Crystal; Space group; System; measured; Theory; Remark; Result
LiRh2Ge; #225; -; -; DFT (r2SCAN); -; "D_calc 9.419 g/cc; mean nearest-neighbor separation 2.538 Å; lattice constant a 5.860 Å; ⟨d_NN⟩ (Rh site, 8-fold coordination) 2.538 Å"
NaAl2S3I; #8; biaxially strained by -2.25% in the (001) plane; -; DFT-PBEsol; -; "minimum optical phonon frequency ω_min at the Γ point (imaginary modes negative) 37.34 1/cm; mean electronic dielectric constant ε_∞ 4.148; directionally averaged long-wavelength refractive index 2.037"
V2WIn; P4/mmm; on the lattice of Ti2WIn; -; DFT-PBEsol; -; minimum optical phonon frequency ω_min at the Γ point (imaginary modes negative) 101.7 1/cm
InAl5As3Sb3; P3m1; -; -; DFT (r2SCAN); -; CBM effective mass 0.12 m_e
molybdenum dioxide; #225; -; MoO2 (P21/c): volume 10.96 Å³/atom (diffraction); hybrid DFT (HSE06); -; atomic volume 9.8 Å³ per atom
Zr3V3C5N; #123; -; -; mTASK; -; "DOS within ~0.4 eV of E_F 0.401 states/eV per atom; largest on-site spin moment 1.845 μB"
Zr3CuZn2; #123; -; -; DFT (LDA); -; atomic volume 16.8 Å³ per atom
V2Ni2PtPd; #25; biaxially strained by -1% in the (100) plane; -; DFT (r2SCAN); -; "DOS within ~0.2 eV of E_F 0.805 states/eV per atom; energy difference ΔE with respect to the unstrained lattice 3.181 meV atom⁻¹; average in-plane normal stress (+ tensile, − compressive) -3.996 GPa"
HfTiZn; #129; -; -; MACE-MPA-0 (machine-learned potential); -; atomic volume 18.1 Å³ per atom
ScAuGaAl4; #123; -; -; hybrid DFT (HSE06); -; bulk modulus B_0 91 GPa
Sb6O8S; R-3; -; -; DFT-PBEsol; -; "D_calc 5.820 g/cc; mean nearest-neighbor separation 2.087 Å; lattice constant a 6.684 Å; lattice constant c 19.70 Å; mean Sb–neighbor distance (5 nearest neighbors) 2.295 Å"
Ba2N2H; #15; -; -; DFT-PBEsol; -; minimum optical phonon frequency ω_min at the Γ point (imaginary modes negative) 65.10 1/cm
SrAlGaGe2O8; P3; -; -; DFT-PBEsol; doubtful; hole eff. mass (directional harmonic avg.) 5.605 m_e
NbMoSSe3; P3m1; -; -; r2SCAN+D3(BJ); -; minimum optical phonon frequency ω_min at the Γ point (imaginary modes negative) 24.28 1/cm
SrCaHf2N4; #99; -; -; r2SCAN+D3(BJ)-ATM; -; hole eff. mass (directional harmonic avg.) 0.615 m_e
NaAlPH; #186; -; -; CAM-B3LYP; -; atomic volume 17.4 Å³ per atom
Cs2Sn2Te5S; #1; -; -; DFT (r2SCAN); doubtful; static relative permittivity 15.9
Ni2Cd3; P-3m1; on the lattice of Pd2Cd3; -; DFT (r2SCAN); -; minimum optical phonon frequency ω_min at the Γ point (imaginary modes negative) 66.93 1/cm
InAl7N5As3; #6; -; -; DFT (r2SCAN); -; atomic volume 14.9 Å³ per atom
Ti2MoB2; #127; -; -; DFT-PBEsol; without LO-TO splitting; highest-frequency Γ mode without LO–TO splitting 698 1/cm
Hf2NbC3; #164; uniaxial strain ε = +1.6% along [0001]; -; MACE-MPA-0 (machine-learned potential); -; "energy difference ΔE with respect to the unstrained lattice 4.411 meV atom⁻¹; uniaxial stress (tension positive) 7.243 GPa"
TiBiSe2; #187; -; -; DFT (r2SCAN); -; atomic volume 24.7 Å³ per atom
Cs3RbLi2P2; #6; ε = +3% along [100], all other strain components zero; -; DFT-PBEsol; -; minimum optical phonon frequency ω_min at the Γ point (imaginary modes negative) 35.65 1/cm
W2S; P4/nmm; -; -; r2SCAN+D3(BJ); -; atomic volume 16.2 Å³ per atom
potassium dichloroiodate; #166; -; -; rSCAN; -; calculated band-gap energy 2.54 eV
InAl3Sb4; R3m; -; -; TASK; -; calculated band-gap energy 1.68 eV
2H-tin disulfide; -; biaxially strained by -0.8% in the (10-10) plane; unstrained SnS2 (CdI2 type, P-3m1): band gap 2.22 eV (single crystal, 300 K, indirect, allowed transitions, optical absorption); HSE06+D3; -; calculated band-gap energy 2.42 eV
BaPt3Cu2; P6/mmm; -; -; DFT (r2SCAN); -; calculated band-gap energy 0.00 eV
In2Ga2S3Se; #8; biaxially strained by +2% in the (100) plane; -; HSE06+D3(BJ); without LO-TO splitting; highest-frequency Γ mode without LO–TO splitting 339 1/cm
CaMn2P2; #164; ε = +1.5% along [0001], all other strain components zero; -; HISS; doubtful; "energy difference ΔE with respect to the unstrained lattice 1.568 meV atom⁻¹; uniaxial stress (tension positive) 1.561 GPa"
PtN2; Pa-3; -1.5% uniaxial strain along [001]; -; DFT (r2SCAN); -; atomic volume 9.2 Å³ per atom
FrCsPb2F6; #225; biaxially strained by -0.8% in the (111) plane; -; DFT (r2SCAN); -; "energy difference ΔE with respect to the unstrained lattice 0.460 meV atom⁻¹; average in-plane normal stress (+ tensile, − compressive) -0.404 GPa"